Computed values

DFT-PBEsol gives HfTiO4 (Pmn21) (-2.4% biaxial strain in the (010) plane) a longest Ti–X distance (X = first-shell neighbor) of 1.985 Å and a strain component in the direction normal to (010) of 1.856 %.
DFT-HSE06 predicts that TaBiS5 (Pm) (remark: doubtful: the gap is so narrow that the bands may be crossed or inverted) has a theoretical VBM–CBM gap of 0.1 eV.
DFT-PBEsol predicts that GeTaCSn (P3m1) has a density of 8.410 g/cm3, an avg. NN distance rNN of 2.299 Å, a unit cell dimension a of 3.397 Å, a c-axis length of 22.77 Å and an average distance from the Ta site to the atoms in its nearest-neighbour shell of 2.040 Å.
PET-MAD-S 1.6 (machine-learned potential) gives In2GaPAs2 (Imm2) an enthalpy of formation of -0.4 eV per atom.
PET-OMat-S (machine-learned potential) predicts that VSiC2 (P63mc) has a cell volume per atom of 11 Å³/atom.
PET-OMAD-S+D3(BJ) (machine-learned potential) gives Ga2AlAs3 (P3m1) (-1.5% biaxial strain parallel to (0001)) a cell volume per atom of 22 Å³/atom.
PET-MAD-S 1.6+D3(BJ) (machine-learned potential) predicts that BaCaTi2O6 (P4/mmm) (-0.75% biaxial strain in the (001) plane) has an E(ε) − E(0) of 1.684 meV/atom and a ⟨σ∥⟩ (tension positive) of -3.047 GPa.
PBE+U predicts that Fe11ZnO16 (P-4m2) has a cell volume per atom of 11 Å³/atom.
Stillinger-Weber (force field) gives Hg3S2Se (Imm2) (in the unit cell of Cd3S2Se) a Hill-averaged shear modulus GH of 22.29 GPa, a modulus of elasticity (Hill average) of 60.00 GPa, a Voigt-Reuss-Hill Poisson ratio ν_VRH of 0.346, a longitudinal wave velocity of the polycrystalline aggregate of 3.437 km/s, a polycrystalline shear wave velocity of 1.669 km/s and a Debye temperature derived from elastic moduli of 189.1 K.
PBE+SOC gives 2H-ScCuO2 (at p = 3 GPa) (remark: doubtful) a mh* (harmonic average over directions) of 2.008 m_e.
PET-MAD-S 1.6 (machine-learned potential) predicts that SiGe (P3m1) (+2% biaxial strain parallel to (10-10)) has a cell volume per atom of 22 Å³/atom.
DFT-r2SCAN predicts that TaSbBr (P3m1) (remark: doubtful) has a density of electronic states g(E) within roughly 0.2 eV on either side of the Fermi level of 0.440 states/eV per atom.
DFT-PBE predicts that CaNi4Sb12 (Im-3) has a unit cell dimension a of 9.315 Å.
MACE-MPA-0 (machine-learned potential) predicts that Cd2Zn3O5 (R3m) has a cell volume per atom of 14 Å³/atom.
DFT-PBE predicts that HfSe2 (P21/c) has a lowest Γ-point phonon frequency excluding acoustic modes (imaginary reported as negative) of 47.67 1/cm.
MACE-MPA-0 (machine-learned potential) gives rock-salt ZnTe a cell volume per atom of 24 Å³/atom. Experiment gives ZnTe (F-43m) a volume of 28.08 Å³/atom (diffraction).
mBJ predicts that anatase TiO2 (I41/amd) (+1.6% biaxial (100) strain at constant perpendicular cell length) has a theoretical minimum vertical band gap of 3.409 eV. When unstrained TiO2 (anatase, I41/amd) is measured, the smallest direct gap is 3.5 eV.
DFT-r2SCAN predicts that CuSbF2Br2 (Pmn21) (remark: doubtful: it includes the strain energy of another functional's geometry) has an enthalpy of formation of -1.3 eV per atom.
PET-OMat-S (machine-learned potential) gives Mo2SiGe3 (Pm) (+1% biaxial strain parallel to (001)) a cell volume per atom of 16 Å³/atom.
DFT-PBEsol gives face-centered cubic Zr a density of electronic states g(E) within roughly 0.2 eV on either side of the Fermi level of 1.429 states/eV per atom and a mean carrier speed at the Fermi energy of 5.076 10⁵ m/s.
DFT-PBEsol predicts that an isolated sheet of TiSeTe (in the unit cell of HfSeTe) (remark: doubtful) has a work function φ of 5.0 eV.
MACE-MPA-0 (machine-learned potential) gives MgCdZn2O4 (P3m1) (-0.75% biaxial strain parallel to (0001)) an E(ε) − E(0) of 0.736 meV/atom and a ⟨σ∥⟩ (tension positive) of -1.190 GPa.
DFT-PBE gives NbMoN2 (P63/mmc) (on the lattice of WMoN2) a density of electronic states g(E) within roughly 0.2 eV on either side of the Fermi level of 0.317 states/eV per atom.
PBE+D3(BJ) gives W3MoS8 (P-6m2) a mh* (harmonic average over directions) of 0.663 m_e.
DFT-PBE gives a sheet of Sb2SeTe2 an ionization potential of 5.0 eV.
WC predicts that BaSrTiNbO6 (F-43m) has a density of electronic states g(E) within roughly 0.2 eV on either side of the Fermi level of 0.206 states/eV per atom.
DFT-PBEsol gives Ba2SrTi3O9 (Cmm2) (-3.6% biaxial strain in the (010) plane) a cell volume per atom of 12 Å³/atom.
DFT-PBE predicts that S (P3121) (remark: doubtful) has a cell volume per atom of 32 Å³/atom. In the lab, S (Fddd) shows a volume of 25.78 Å³/atom (diffraction).
DFT-r2SCAN gives ZrTaC2 (P4/mmm) a density of electronic states g(E) within roughly 0.2 eV on either side of the Fermi level of 0.269 states/eV per atom, a mean carrier speed at the Fermi energy of 7.950 10⁵ m/s, a Hill-averaged shear modulus GH of 209.9 GPa, a modulus of elasticity (Hill average) of 504.7 GPa, a c11 of 541.2 GPa and a c12 of 174.4 GPa.
DFT-r2SCAN predicts that SbFeO2F2 (C2/c) (at p = 2 GPa) has a maximum site-projected spin moment of 4.158 μ_B.
SevenNet-0 (machine-learned potential) gives Ru3Ni2 (P4/mmm) a cell volume per atom of 13 Å³/atom.
DFT-PBE predicts that SnSi4C5 (R3m) has a theoretical minimum vertical band gap of 2.582 eV.